- Ga3NO3 (P63/m), -1.2% biaxial strain in the (10-10) plane: HSE06@PBE calculated smallest direct gap 1.467 eV
- ordered In0.25Ga0.25Al0.5P (Pm): DFT (LDA) calculated smallest direct gap 1.286 eV
- B4P2AsSb (Pmm2), ε_[001] = +1%, uniaxial: PBEsol0 calculated smallest direct gap 2.174 eV
- GaI3O9 (P6_3): HSE03 calculated smallest direct gap 4.294 eV; vs experiment: optical gap 3.94 eV (at an unstated temperature, by optical measurement)
- GaYN2 (R3m): DFT-PBE calculated smallest direct gap 1.282 eV
- GeTiO4 (P63mc): GW (G0W0 from PBE) calculated smallest direct gap 6.985 eV
- argutite (GeO2), ε_[100] = -0.8%, uniaxial: GLLB-SC calculated smallest direct gap 2.983 eV; vs experiment: unstrained GeO2 (rutile, P42/mnm): optical gap 5.35 eV (direct-allowed transition)
- Mg6S3Te2Se (P31m): HSE06@PBE calculated smallest direct gap 2.734 eV
- PbBr2 (Cmce), -0.5% biaxial strain in the (001) plane: GW (G0W0 from LDA) calculated smallest direct gap 3.813 eV; vs experiment: unstrained PbBr2 (Pnma): band gap 4.23 eV (from exciton spectrum)
- ordered Na0.5Li0.5LaHf2O6 (P1): WC calculated smallest direct gap 3.837 eV
- Na2O (Fm-3m), ε_[111] = +1.2%, uniaxial: GW (G0W0 from PBE) calculated smallest direct gap 3.442 eV
- ordered Ga0.8Al0.2P0.4As0.6 (I-4m2): AM05 calculated smallest direct gap 1.259 eV
- Na2ZnHfO4 (C2/m), [010], [100] shear strain component = +2.4%: DFT (LDA) calculated smallest direct gap 3.222 eV
- ordered Ge0.25Si0.75O2 (Pmmm), at 5 gigapascals: HSE06@PBE calculated smallest direct gap 6.241 eV
- ordered Ga0.5Al0.5N (Pmn2_1), biaxially strained by -1.5% in the (100) plane: PBE0@PBE calculated smallest direct gap 5.152 eV
- ScTaO4 (I-4m2), ε_[100] = -3%, uniaxial: hybrid DFT (HSE06) calculated smallest direct gap 4.485 eV
- LaYAl2O6 (I-42m): DFT-PBEsol calculated smallest direct gap 3.618 eV
- ordered Sn0.2Si0.8C (P3m1): GFN1-xTB (tight binding) calculated smallest direct gap 2.727 eV
- chalcopyrite MgSiAs2: DFT-PBEsol calculated smallest direct gap 1.064 eV; vs experiment: optical gap 1.83 eV (at an unstated temperature)
- MgSnO2 (P4mm): HSE06@PBE calculated smallest direct gap 2.926 eV
- 2H-WSSe (P6_3mc), at 1 gigapascals: vdW-DF-C09 calculated smallest direct gap 1.749 eV; vs experiment: WSSe (alloy, P63/mmc): optical gap 1.77 eV (1 layer, micro-photoluminescence peak)
- InBNP (P3m1): hybrid DFT (HSE06) calculated smallest direct gap 0.720 eV
- ordered GaP0.5As0.5 (P3m1): DFT (r2SCAN) calculated smallest direct gap 1.444 eV; vs experiment: GaP0.5As0.5 (alloy, F-43m): smallest direct gap 2.04 eV (polycrystal, 1e+17 carriers per cm³, 300 K, electroreflectance)
- Cs2HgTiF6 (Fm-3m), at 3 gigapascals: DFT (LDA) calculated smallest direct gap 1.675 eV
- SrTiO3 (R3m): GW (G0W0 from PBE) calculated smallest direct gap 4.144 eV; vs experiment: SrTiO3 (cubic perovskite, Pm-3m): smallest direct gap 3.75 eV (Γ-Γ)
- YScAlN3 (P3m1): DFT (r2SCAN) calculated smallest direct gap 1.941 eV
- 3C-SiC (F-43m), biaxially strained by -2% in the (001) plane: GW (G0W0 from LDA) calculated smallest direct gap 5.698 eV; vs experiment: unstrained SiC (3C, F-43m): smallest direct gap 5.8 eV (X5v-X1c critical point transition, assigned with band calculation, reflectivity)
- CsBr (Fm-3m), on the lattice of CsI: GW (G0W0 from PBE) calculated smallest direct gap 6.680 eV; vs experiment: unstrained CsBr (CsCl type, Pm-3m): band gap 7.3 eV (mostly low-temperature values)
- ordered Sn0.625Ge0.375O (Cm): DFT (r2SCAN) calculated smallest direct gap 1.853 eV
- ordered Mg0.25Zn0.75S0.5Se0.5 (P3m1): DFT-PBEsol calculated smallest direct gap 1.689 eV
- Ga3PAs2 (Imm2): GW (G0W0 from PBE) calculated smallest direct gap 1.786 eV
- Zn2SnGeN4 (Pc): HSE06@PBE calculated smallest direct gap 2.078 eV